Crystal & Symmetry & System & experimental value & Functional & V/N [Å^3/atom] \\
\hline
cadmium mercury sulfide (CdHgS$_2$) & P3m1, no. 156 & - & - & Stillinger-Weber (force field) & 25.0 \\
B$_2$NP & Cm, no. 8 & -1.5% biaxial strain in the (001) plane & - & MACE-MPA-0 (machine-learned potential) & 8.7 \\
fluorite-type nickel disilicide & - & - & volume = 13.17 Å³/atom (diffraction) & DFT-LDA & 12.8 \\
Y2GaSn2As & Amm2 & -1.6% uniaxial strain along [100] & - & MACE-MPA-0 (machine-learned potential) & 23.8 \\
Ba$_3$O$_2$Se & P-3m1, no. 164 & - & - & WC & 25.0 \\
Ge3Sn3N8 & P-6 & - & - & PET-OMAD-S (machine-learned potential) & 14.1 \\
MnCr2O4 & F-43m & +2% biaxial strain in the (001) plane & unstrained MnCr2O4 (Fd-3m): volume = 10.72 Å³/atom (diffraction) & rigid-ion Morse (force field) & 11.1 \\
Ru-Pt-Ni compound Ru$_2$PtNi & P3m1, no. 156 & -0.5% biaxial strain in the (0001) plane & - & PET-OMAD-S (machine-learned potential) & 13.1 \\